r2SCAN+rVV10 run on InAl2BiSb2 (P-4m2) finished: elastic shear modulus = 27 GPa, Young modulus = 68 GPa
r2SCAN run on TaW3 (#71) finished: elastic shear modulus = 131 GPa, Young modulus = 341 GPa
r2SCAN run on Zn2Sn3O8 (#12) finished: elastic shear modulus = 54 GPa, Young modulus = 144 GPa
r2SCAN+rVV10 run on ordered Ga0.5Al0.5Te (#186) finished: elastic shear modulus = 16 GPa, Young modulus = 41 GPa
r2SCAN run on Gd4Ga2O9 (P21/c) finished: elastic shear modulus = 61 GPa, Young modulus = 155 GPa
r2SCAN+rVV10 run on wurtzite InP (P63mc) finished: elastic shear modulus = 33 GPa, Young modulus = 86 GPa; vs measured: InP (F-43m): shear modulus 34.3 GPa (isotropic average of measured elastic constants), Young's modulus 89 GPa
r2SCAN run on MnSi4P5 (#1) finished: elastic shear modulus = 90 GPa, Young modulus = 214 GPa
r2SCAN+D4 run on IrTe (#166) finished: elastic shear modulus = 30 GPa, Young modulus = 78 GPa